{"formula": "LiYbBi", "sg": "Pnma", "xc": "r²SCAN+rVV10", "incompressibility [GPa]": 38}
{"formula": "La5NiAu2", "sg": "Pbam", "xc": "r²SCAN+rVV10", "particle elongation (Gibbs–Wulff construction)": 1.06, "Wulff shape flatness": 1.075, "percentage of total facet area from the dominant form in the equilibrium morphology [%]": 23, "average surface energy γ_avg of the Wulff particle [J/m2]": 0.97, "formation energy E_f of 5 nm NPs [eV/atom]": -0.282, "ECS sphericity": 0.95}
{"formula": "monoclinic ZnAs2", "xc": "HSE06 with spin-orbit coupling where it matters, averaged at 300 K, over all directions", "direction-averaged hole mass from HSE06 [mₑ]": 0.35, "measured": "hole mass = 0.89 m_e (analysis of exciton-polariton optical spectra)"}
{"formula": "ZnSc4N3", "sg": "P63/mmc", "case": "(10-11) surface", "xc": "DFT (r2SCAN)", "γ_surf [J/m2]": 1.49}
{"formula": "ScB4", "sg": "P4/mbm", "xc": "r²SCAN+rVV10", "incompressibility [GPa]": 185}
{"formula": "orthorhombic Y4HgS2", "sg": "Cmcm", "xc": "DFT (r2SCAN)", "shear elastic modulus [GPa]": 38, "modulus of elasticity [GPa]": 98}
{"formula": "triclinic Sc7HfMo12O48", "sg": "P1", "xc": "DFT (r2SCAN)", "magnetic moment [Bohr magnetons per atom]": 0.00}
{"formula": "orthorhombic TiGeSi", "sg": "Cmcm", "case": "compare: mixture", "xc": "DFT (LDA)", "volume V calculated within the local density approximation (LDA) [Å³ per atom]": 14.44, "E_f (LDA) [eV/atom]": -0.596}
{"formula": "orthorhombic Mg2ZnSeS2", "sg": "Cmc21", "xc": "HSE06+D3", "mean atomic volume [Å³ per atom]": 22.0}
{"formula": "triclinic Ca35NbN12Te18", "sg": "P1", "xc": "r²SCAN+rVV10", "remark": "the magnetic order is undecided", "magnetic moment [Bohr magnetons per atom]": 0.05}
{"formula": "BaMn2Fe4O11", "sg": "Cc", "case": "(010) surface", "xc": "r²SCAN+U", "γ_surf [J/m2]": 1.56}
{"formula": "orthorhombic Ba3Al2P4", "sg": "Pnma", "case": "neutral Al vacancy", "xc": "DFT (r2SCAN)", "change in net magnetic moment per vacancy [μB]": 1}
{"formula": "tetragonal LiPd6As", "sg": "P4/mmm", "xc": "DFT (r2SCAN)", "theoretical bandgap energy [eV]": 0.00}
{"formula": "triclinic Ag3CdSbSi2Se5", "sg": "P1", "case": "no spin", "xc": "r²SCAN+rVV10", "mean atomic volume [Å³ per atom]": 25.7}
{"formula": "trigonal CaCdSeS", "sg": "P3m1", "xc": "r²SCAN+rVV10", "incompressibility [GPa]": 42}
{"formula": "rhombohedral YIn(BO3)2", "sg": "R-3", "xc": "hybrid DFT (HSE06)", "electron Fermi-surface complexity factor calculated with the HSE06 hybrid functional": 1, "smallest principal electron effective mass (HSE06) [mₑ]": 0.54, "maximum eigenvalue of the electron effective mass tensor at the HSE06 level [mₑ]": 0.78, "minimum vertical separation between the two lowest conduction bands near the CBM (HSE06) [eV]": 2.14, "assured Nv*K* for electrons (HSE06)": 1, "assured HSE06 electron DOS effective mass [mₑ]": 0.60}